compound	symmetry	system	method	remark	result	lab value
m-hafnia	-	Lu–Lu complex (Lu$_{Hf}$–Lu$_{Hf}$)	HSE06	the host may rearrange around Lu_Hf–Lu_Hf(+1); a lower state of Lu_Hf–Lu_Hf(+1) may be missing	E$_{b}$ for (Lu$_{Hf}$-Lu$_{Hf}$)[+] from Lu$_{Hf}$[0] + Lu$_{Hf}$[+] (> 0 is attractive) 1.36 eV	-
Mg$_{2}$Ir$_{5}$GaB$_{2}$	P4/mbm, tetragonal	neutral B monovacancy, boron chemical potential at its upper limit	r2SCAN	-	formation enthalpy 2.18 eV	-
orthorhombic bismuth(III) selenide	-	-	r²SCAN+rVV10	-	atomic volume 28.4 Å³/atom	volume = 28.11 Å³/atom (diffraction)
NaLi3SiO4	I41/a	F on O's site, site 16f at 0.05 0.42 0.7	r²SCAN with HSE06 band edges	-	zero-phonon line energy E$_{ZPL}$ for capture of a hole by the defect with charge -1 4.87 eV; Franck–Condon relaxation energy on hole trapping by the -1 charge state 1.75 eV; mean phonon energy ħω for hole capture at q = -1 72 meV; lower-bound estimate of the Huang–Rhys parameter S for hole trapping in charge state -1 24.3; ΔE$_{b}$ (classical, nonradiative hole capture, q = -1) 1.39 eV; PL peak position for radiative hole capture by the -1 charge state 3.12 eV	-
La3ZnGaSe7	P63	Se vacancy, site 6c at 0.09 0.57 0.73	HSE06	further charges may be stable	(2+/0) charge transition level above the VBM 1.07 eV; (2+/0) charge transition level below the CBM 1.38 eV	-
bismuth nickel manganese oxide	C2/c, monoclinic	-	r²SCAN+U	-	formation energy from the elements -1.50 eV per atom	-
Si	-	B migration by the vacancy mechanism, diamond-cubic, on Si's site, paired with a vacancy of Si, charge -1, unpaired electrons: 2	r2SCAN	this method missed its lab check	barrier to long-range migration in 3D 2.23 eV	-
Sc$_{4}$GeS$_{2}$	Cmcm, orthorhombic	single gallium impurity atom	r2SCAN	it replaces Ge; with a chemical potential of -2.45 eV for the replaced atom	impurity solution energy relative to its pure element -1.67 eV	-
ordered Hg$_{0.5}$Cd$_{0.25}$Zn$_{0.25}$S(110) surface	I-42m, tetragonal	CdZnS$_{2}$-terminated, with S beneath and, on the other side, S-terminated, with 2 Hg beneath	r2SCAN	-	average surface formation energy 0.36 J/m²; occupied surface-state energy referenced to the valence band top 0.13 eV; mean tensile surface stress averaged over in-plane directions 0.2 N/m	-
La$_{2}$IrAgZn(001) surface	P2$_{1}$/m, monoclinic	LaAgZn-terminated, with Ir beneath	r2SCAN	-	surface energy σ 0.70 J/m²	-
Y$_{6}$SeO$_{12}$	R-3, rhombohedral	Y monovacancy	HSE06	further charges may be stable	(3+/+) charge transition level above the VBM 0.95 eV; (3+/+) charge transition level below the CBM 2.97 eV; (+/-) charge transition level above the VBM 1.57 eV; (+/-) charge transition level below the CBM 2.35 eV; (-/3-) charge transition level above the VBM 1.97 eV; (-/3-) charge transition level below the CBM 1.95 eV	-
magnesium orthotellurate	R-3, rhombohedral	C incorporated on the O sublattice, 18f site at (0.03, 0.2, 0.4)	HSE06	further charges may be stable	(4+/2+) charge transition level above the VBM 1.61 eV; (4+/2+) charge transition level below the CBM 3.49 eV; (2+/+) charge transition level above the VBM 2.60 eV; (2+/+) charge transition level below the CBM 2.50 eV; (+/0) charge transition level above the VBM 3.83 eV; donor ionization energy (+/0) 1.27 eV	-
ordered GeSe$_{0.5}$S$_{0.5}$	Pmc2$_{1}$, orthorhombic	vanadium incorporated on the Ge sublattice, Wyckoff position 2b at (0.5, 0.36, 0.25), most favourable chemical potential limit for the defect	r²SCAN+rVV10 with HSE06 band edges	further charges may be stable	formation energy at the VBM for charge state +3 2.15 eV; formation energy at the VBM for charge state +2 1.58 eV; formation energy at the VBM for charge state +1 1.31 eV; formation energy at the VBM for charge state 0 1.46 eV; formation energy at the VBM for charge state -1 2.86 eV; formation energy at the VBM for charge state -2 4.08 eV	-
rhombohedral gallium trifluoride	-	Zn incorporated on the Ga sublattice, growth conditions giving the lowest defect formation energy	r²SCAN with HSE06 band edges	further charges may be stable	formation energy at the VBM for charge state 0 0.62 eV; formation energy at the VBM for charge state -1 4.31 eV	-
rock-salt niobium monocarbide(110) surface	Fm-3m, cubic	NbC-terminated, with NbC beneath	r2SCAN	-	work function 3.79 eV	NbC (Fm-3m): work function = 3.8 eV
Heusler Ni$_{2}$HfAl(100) surface	-	terminated by half a plane of Ni, with HfAl beneath	r2SCAN	-	mean of the two principal surface stresses (tension positive) 2.3 N/m	-
MgMoN$_{2}$	P6$_{3}$/mmc, hexagonal	Mg_Mo + Mo_Mg antisite pair, charge: 0	r2SCAN	-	energy cost of swapping two nearby atoms 5.75 eV	-
TbCo₄B(101̄1)	No. 191	top layer half a layer of Tb, then Co	r2SCAN	4f moments left out	magnetization integrated within the sphere around each topmost Co atom 1.89 μB	-
NdMgGa	P-62m	(10-10) surface, ending in Mg over Ga	r2SCAN	-	work function 3.74 eV	-
Bi$_{6}$Ti$_{3}$TeO$_{18}$	P1, triclinic	Bi monovacancy, 1a site at x = 0.28, y = 0.48, z = 0.61, growth conditions giving the lowest defect formation energy	r²SCAN with HSE06 band edges	-	energy of defect formation with the Fermi level at the gap centre 1.79 eV	-
strontium trisulfide	P-42$_{1}$m, tetragonal	P incorporated on the S sublattice, Wyck. 2c, x/a = 0, y/b = 0.5, z/c = 0.19	DD-RSH-CAM	-	(+/0) charge transition level above the VBM 0.88 eV; donor ionization energy (+/0) 2.17 eV; acceptor ionization energy (0/-) 1.31 eV; (0/-) charge transition level below the CBM 1.73 eV	-
strontium selenite	P2$_{1}$/m, monoclinic	Ni incorporated on the Sr sublattice, growth conditions giving the lowest defect formation energy	r²SCAN with HSE06 band edges	-	energy of defect formation with the Fermi level at the gap centre 1.57 eV	-
Ca$_{8}$AsP$_{3}$I$_{4}$	R-3m, rhombohedral	As monovacancy	r²SCAN+rVV10 with HSE06 band edges	further charges may be stable	emission FWHM at 300 K for electron capture in charge state +2 0.36 eV	-
Sr$_{3}$Co(CN)$_{3}$(10-10) surface	P6$_{3}$/m, hexagonal	N-terminated, with Sr beneath, from the bulk band edges	r2SCAN	-	E$_{vac}$ − E$_{VBM}$ 2.50 eV	-
ScTi$_{2}$N$_{3}$(011) surface	Immm, orthorhombic	Sc-terminated, with N beneath	r2SCAN	-	work function 3.16 eV	-
BaAgTeF	P4/nmm, tetragonal	N incorporated on the Te sublattice	r²SCAN+rVV10 with HSE06 band edges	further charges may be stable	number of unpaired electrons per defect of charge 0 1; number of unpaired electrons per defect of charge -1 0.00	-
defect chalcopyrite zinc aluminum telluride	-	Mg incorporated on the Al sublattice, Wyckoff position 2b at (0, 0, 0.5), most favourable chemical potential limit for the defect	r²SCAN+rVV10 with HSE06 band edges	-	energy of defect formation with the Fermi level at the gap centre 0.15 eV	-
tin(IV) sulfide	Fd-3m, cubic	Ga incorporated on the Sn sublattice, growth conditions giving the lowest defect formation energy	r²SCAN with HSE06 band edges	-	energy of defect formation with the Fermi level at the gap centre 1.17 eV	-
chalcopyrite copper gallium telluride	-	Ni incorporated on the Cu sublattice	r²SCAN+rVV10 with HSE06 band edges	-	number of unpaired electrons per defect of charge +1 2; number of unpaired electrons per defect of charge 0 1; number of unpaired electrons per defect of charge -1 0.00	-
La4Rh3	I-43d	(211) surface, ending in La over La and Rh and, on the other side, ending in La over Rh	r2SCAN	-	average surface formation energy 0.90 J/m²; mean tensile surface stress averaged over in-plane directions 1.4 N/m	-
barium nickel fluoride	Cmc2$_{1}$, orthorhombic	F hopping between interstitial positions, ion charge: -1, path: the easiest	r²SCAN+U on a learned potential's paths	-	migration energy ΔE$_{m}$ 0.10 eV	-
SrPt$_{2}$Al$_{2}$(001) surface	I4/mmm, tetragonal	Pt-terminated, with 2 Al beneath	r2SCAN	-	work function 4.42 eV	-